DFT results

| compound | space group | system | functional | formation energy from the elements [eV/atom] | experimental value |
|---|---|---|---|---|---|
| RbOH·3H2O | Amm2 | - | r²SCAN+rVV10 | -1.2 | - |
| HfCo3B | P4/mbm | - | r²SCAN | -0.4 | - |
| BaYFe4O8 | P1 | - | r²SCAN+U | -2.3 | - |
| Ti2NbMo | Fm-3m | - | PBE | 0.0 | - |
| AgGdSe2 | I41md | - | r²SCAN | -1.4 | - |
| Sc2CrFeSi2 | P21/m | no spin | r²SCAN | -0.4 | - |
| Sr2ZnTl | Fm-3m | - | r²SCAN | -0.3 | - |
| TiOsP | Pnma | - | r²SCAN | -0.9 | - |
| RuRhH6 | Imm2 | no spin | r²SCAN | 0.1 | - |
| Ba3Al8 | Immm | - | r²SCAN | -0.2 | - |
| ferropseudobrookite (iron dititanate) | - | - | r²SCAN+U | -2.9 | - |
| KLiTiF6 | Cmcm | - | r²SCAN+U | -3.5 | - |
| MnBO3 | C2/c | - | r²SCAN | -2.3 | - |
| Ba2AuTl | Cmcm | - | r²SCAN | -0.5 | - |
| HgPtF6 | R-3 | - | PBE | -1.4 | - |
| AgBi2AuSe4 | C2/c | - | r²SCAN+rVV10 | -0.3 | - |
| Ta7GeTe2 | Pmma | - | PBE | -0.1 | - |
| scheelite-type CaMoO4 | I41/a | - | HSE06 | -2.5 | formation enthalpy -2.671 eV/atom (298 K, Kubaschewski's thermochemical tables) |
| Rb3LuBr6 | R-3c | - | PBE | -1.8 | - |
| RbMoF4 | Cmc21 | - | r²SCAN | -2.8 | - |
| CrUO6 | P42/m | - | r²SCAN+U | -2.4 | - |
| αII-vanadyl phosphate | - | - | r²SCAN+rVV10 | -2.5 | VO(PO4) (phase not stated): formation enthalpy -1658.5 kJ/mol (298 K) |
| ThCdTl2 | P4/mmm | - | r²SCAN | -0.2 | - |
| MoSI | F-43m | - | r²SCAN+D4 | -0.7 | - |
| Ca2Pd2Ge | Fdd2 | - | r²SCAN | -0.8 | - |
| cobalt tetrafluoride (CoF4) | I41md | - | HSE06 | -1.6 | - |
| YCoGeH2 | P63/mmc | - | r²SCAN | -0.6 | - |
| TiPtSi | F-43m | - | r²SCAN | -1.1 | - |
| high-temperature V3O5 | C2/c | - | r²SCAN | -2.7 | V3O5 (P2/c): formation enthalpy -2.5043 eV/atom (298 K) |
| Pt2Al2Sn | P63/mmc | - | r²SCAN | -0.8 | - |
| SrLaAlO4 | I4mm | - | r²SCANh | -3.5 | - |
| Cu4MnSe4 | P-43m | - | r²SCAN | -0.3 | - |